DFT results

Formula & Symmetry & System & expt. & Method & Net magnetic moment [μB/atom] \\
\hline
Pd$_2$Co$_3$Pt$_2$Ni & I$\bar{4}$m2 & - & - & HSE & 1.14 \\
L12 Fe3Ga & Pm-3m & spins parallel & - & PBEsol+SOC & 1.71 \\
CoPt$_3$ & P4/nmm & - & Co0.25Pt0.75 (Pm-3m): saturation moment per atom 0.7 μB & LDA & 0.50 \\
GdSc$_2$ZnN & P4/mmm & at 5 GPa & - & PBEsol+SOC & 1.47 \\